First-principles data

Formula & Symmetry & System & Theory & Remark & Result & measured \\
\hline
Sb$_4$Se$_3$ & Pnma & - & HSE06+D3(BJ) & - & calculated minimum vertical band gap 1.269 eV; orientationally averaged effective hole mass (harmonic average) 0.241 mₑ; Hill shear modulus 12.40 GPa; Hill Young's modulus E$_H$ 30.29 GPa; Voigt-Reuss-Hill Poisson ratio ν$_{VRH}$ 0.222 & - \\
Ca$_2$SiAl & Cmcm & same cell size and shape as Ca$_2$GaAl & r2SCAN & - & electron-phonon coupling constant λ 0.798; 300 K electron mean free path 3.084 nm & - \\
PbSc$_2$GeO$_6$ & R3 & same cell size and shape as PbSc$_2$SnO$_6$ & r2SCAN & - & ⟨d$_{NN}$⟩ 2.028 angstrom; mean distance d$_{avg}$ of the 6 nearest atoms from the Ge site 1.957 angstrom & - \\
c-BAs & - & biaxial ε$_∥$ = -1%, (110) plane & PBEsol & without LO-TO splitting & ω$_{max}$(Γ) 709 1/cm & unstrained BAs (zinc blende, F-43m): highest zone-centre phonon = 698 cm⁻¹ (single crystal, 294 K, Raman spectroscopy) \\
ZrS & P4/nmm & biaxial ε$_∥$ = +1.6%, (110) plane & PET-OMat-S (machine-learned potential) & - & average volume per atom 18.6 Å3/atom & unstrained ZrS (P4/nmm): volume = 19.88 Å³/atom (diffraction) \\
L1₂-ordered Pt$_3$Ag & - & - & LAK & doubtful & N(E) within ~0.2 eV of E$_F$ 0.946 states/eV per atom & - \\
Mn$_3$Co$_4$Ge$_2$ & P$\bar{3}$m1 & - & HISS & - & calculated E$_{gap}$ 0.00 eV & - \\
Hg3S2Se & Cmc21 & - & r2SCAN & - & lowest optical-branch frequency at the BZ center (negative for an imaginary mode) 20.17 1/cm & - \\
ordered Mg$_{0.5}$Hg$_{0.5}$S & I$\bar{4}$2d & - & r²SCAN-L & - & average volume per atom 24.3 Å3/atom & - \\
Mg$_2$AgGaTe$_4$ & I$\bar{4}$2m & +1.5% uniaxial strain parallel to [001] & AM05 & - & lowest optical-branch frequency at the BZ center (negative for an imaginary mode) 43.60 1/cm & - \\
InGaAlBAs$_2$N$_2$ & P1 & - & PBEsol & - & bulk modulus B$_0$ 77 GPa & - \\
rock-salt CdS & - & +0.5% uniaxial strain parallel to [111] & r2SCAN & - & average volume per atom 20.4 Å3/atom & unstrained CdS (F-43m): volume = 24.81 Å³/atom (diffraction) \\